Simulation summary

Within DFT-HSE06, a Ge dopant on an As site (next to 2 Al and 2 Ga) in ordered Ga$_{0.75}$Al$_{0.25}$As$_{0.5}$Sb$_{0.5}$ (Amm2, No. 38) (doped with 25% germanium) is found to have a computed widest gap near the Fermi level of 0.427 eV and a computed gap between filled and empty levels of 0.000 eV.
Within r2SCAN+rVV10, an O dopant on a N site (site 8 of 8) in ordered In$_{0.5}$Ga$_{0.5}$N (Cm, No. 8) (on 1 of 16 sublattice sites) is found to have a computed widest gap near the Fermi level of 0.490 eV and a computed gap between filled and empty levels of 0.000 eV. Experimentally, In0.5Ga0.5N (alloy, wurtzite, P63mc) has a band gap of 1.75 eV (film, 295 K, optical absorption).
Within DFT-HSE06, Cd substituting for Al in In5AlP4As2 (Pm) (1 in 4) is found to have a computed widest gap near the Fermi level of 1.237 eV and a computed gap between filled and empty levels of 0.000 eV.
Neutral antisite Cu on the Te sublattice in VCu$_{3}$Se$_{2}$Te$_{2}$ (Cmm2, No. 35) (supercell of 32 atoms) was studied in DFT-r2SCAN, where its computed widest gap near the Fermi level equals 0.204 eV and its computed gap between filled and empty levels equals 0.197 eV.
Within r2SCAN+rVV10, a Ge dopant on an Al site (site 5 of 8) in ordered AlAs$_{0.875}$Sb$_{0.125}$ (Cm, No. 8) (on 1 of 16 sublattice sites) is found to have a computed widest gap near the Fermi level of 0.794 eV and a computed gap between filled and empty levels of 0.000 eV.
Within DFT-HSE06, Ag$_{2}$S$_{3}$ (Fdd2, No. 43) is found to have a computed widest gap near the Fermi level of 1.964 eV and a computed gap between filled and empty levels of 1.964 eV.
Sb$_{2}$Se$_{2}$Te (R$\bar{3}$m, No. 166) was studied in DFT (LDA), where its computed widest gap near the Fermi level equals 0.303 eV and its computed gap between filled and empty levels equals 0.303 eV.
A Br dopant on a S site in orthorhombic silicon disulfide (on 1 of 32 sublattice sites) was studied in DD-r2SCANH, where its computed widest gap near the Fermi level equals 2.847 eV, its computed gap between filled and empty levels equals 2.150 eV, its net spin moment of the cell equals 1 μB and its largest spin moment on one atom equals 0.166 μB.
Ga substituting for Cd (site 1 of 2) in Cd3ZnO4 (Pmn21) (1 in 12) was studied in DFT-HSE06, where its computed widest gap near the Fermi level equals 1.158 eV and its computed gap between filled and empty levels equals 0.000 eV. As measured, undoped Cd3ZnO4 (alloy, Fm-3m) has an optical gap of 2.8 eV.
A Pt dopant on a Si site in chalcopyrite magnesium silicon arsenide (on 1 of 16 sublattice sites) was studied in DFT-HSE06, where its computed widest gap near the Fermi level equals 0.548 eV, its computed gap between filled and empty levels equals 0.548 eV, its net spin moment of the cell equals 2 μB and its largest spin moment on one atom equals 0.432 μB. In the lab, undoped MgSiAs2 (I-42d) shows a band gap of 1.83 eV.
A vanadium dopant on an Ag site in chalcopyrite AIS (I$\bar{4}$2d, No. 122) (on 1 of 8 sublattice sites) was studied in DFT-r2SCAN (remark: doubtful: the moment doesn't fit the electron count, so bands are partly filled on this k-mesh), where its computed widest gap near the Fermi level equals 0.465 eV and its computed gap between filled and empty levels equals 0.000 eV. When undoped AgInS2 (tetragonal chalcopyrite, I-42d) is measured, the band gap is 1.87 eV.
HfSTe (P2$_{1}$/m, No. 11) was studied in HSE06+D3(BJ), where its computed widest gap near the Fermi level equals 0.309 eV and its computed gap between filled and empty levels equals 0.309 eV.
Within DFT-HSE06, an In dopant on a Cd site in ordered Cd$_{0.25}$Zn$_{0.75}$Se$_{0.25}$Te$_{0.75}$ (R3m, No. 160) (on 1 of 4 sublattice sites) is found to have a computed widest gap near the Fermi level of 1.100 eV and a computed gap between filled and empty levels of 0.000 eV.
Within DFT-HSE06, a Pb dopant on a W site in WBa$_{2}$O$_{5}$ (Pnma, No. 62) (on 1 of 4 sublattice sites) is found to have a computed widest gap near the Fermi level of 3.109 eV and a computed gap between filled and empty levels of 3.109 eV. Experimentally, undoped WBa2O5 (Pnma) has a band gap of 3.9 eV (powder, UV-vis diffuse reflectance).
Within DFT-HSE06, a neutral Te monovacancy (site 3 of 3) in Cd$_{3}$SeTe$_{2}$ (P2, No. 3) (supercell of 24 atoms) is found to have a computed widest gap near the Fermi level of 1.566 eV and a computed gap between filled and empty levels of 1.566 eV.
In2GaAl3P6 (P3m1) was studied in PBEsol+SOC, where its computed widest gap near the Fermi level equals 0.951 eV and its computed gap between filled and empty levels equals 0.951 eV.